vdW-DF3-opt1 predicts that LaCu2Au [P4/mmm] has a ΔH_f of 0.0 eV per atom.
LDA gives VCr3 [Fm-3m] a ΔH_f of -0.1 eV per atom.
r²SCAN+D4 gives delafossite silver aluminate [R-3m] (+2.4% biaxial strain in the (10-10) plane) a theoretical bandgap of 1.6 eV. Experiment gives unstrained AgAlO2 (3-layer polytype, R-3m) a band gap of 3.2 eV (powder, diffuse reflectance).
LDA gives V3Al [P4/mmm] a volume per atom of 13 Å^3/atom.
optB88-vdW gives Au5Ag [P4/mmm] (remark: doubtful: it includes the strain energy of another functional's geometry) a ΔH_f of 0.0 eV per atom.
WC predicts that BaPdAgIn [R3m] has a volume per atom of 27 Å^3/atom.
PBEsol gives ZrGe2O6 [P-31m] a volume per atom of 10 Å^3/atom.
HSE06 gives CaZrIr2 [P4/mmm] (-3% biaxial strain in the (001) plane) a lowest optical-branch frequency at the BZ center (negative for an imaginary mode) of 91.56 cm-1.
HSE06 gives LaZnAl [Imm2] a DOS near E_F (about ±0.4 eV) of 0.429 states/eV per atom.
r²SCAN+D4 predicts that CdHg4Se5 [I-4] (remark: doubtful: it includes the strain energy of another functional's geometry) has a ΔH_f of -0.3 eV per atom.
r²SCAN+rVV10 gives WRuPtNi [I-4m2] a ΔH_f of -0.1 eV per atom.
HSE06 gives ordered MgS0.2Se0.8 [Immm] (remark: doubtful: it includes the strain energy of another functional's geometry) a ΔH_f of -1.4 eV per atom.
GW (G₀W₀@PBEsol) predicts that chalcopyrite zinc silicon arsenide has a theoretical bandgap of 1.6 eV. When it is measured, the band gap is 1.7 eV.
r²SCAN predicts that ordered MgSe0.75Te0.25 [R3m] has a ΔH_f of -1.3 eV per atom.
r²SCAN predicts that Ca2Os2SiGeC [Cm] has a ΔH_f of -0.5 eV per atom.
PBEsol+SOC gives MgPtCuIn [F-43m] an incompressibility of 124 GPa.
optB88-vdW predicts that Zr3Cu4Ge2 [P-62m] has a ΔH_f of -0.5 eV per atom.
PBEsol gives MgBeCd4Se2Te4 [C2] (+2% uniaxial strain along [010]) a theoretical bandgap of 0.9 eV.
PBEsol predicts that Nb2Mo3Al [R-3m] has a DOS near E_F (about ±0.2 eV) of 0.488 states/eV per atom, a G_Hill of 88.18 GPa, a modulus of elasticity (Hill average) of 232.7 GPa, an elastic tensor component C11 of 355.7 GPa, an elastic tensor component C12 of 199.0 GPa and an elastic tensor component C13 of 118.9 GPa.
PET-OMAD-S (machine-learned potential) predicts that Sn4SiGe5 [R3m] (at 1 GPa) (remark: without LO-TO splitting) has a maximum zone-center phonon frequency (no LO-TO splitting) of 366 cm-1.
HSE06 predicts that NaLiNi2O4 [P-1] has a ΔH_f of -1.4 eV per atom.
PBEsol predicts that BaPdO3 [P6_3/mmc] has a directional harmonic mean hole mass ⟨1/m_h*⟩⁻¹ of 2.917 m0 and a highest zone-center phonon frequency of the computed cell of 597.8 cm-1.
rev-vdW-DF2 gives BaSn2 [P-3m1] (remark: without LO-TO splitting) a maximum zone-center phonon frequency (no LO-TO splitting) of 150 cm-1.
PET-OMat-S (machine-learned potential) gives LaCuGe3 [I4mm] a ΔH_f of -0.5 eV per atom.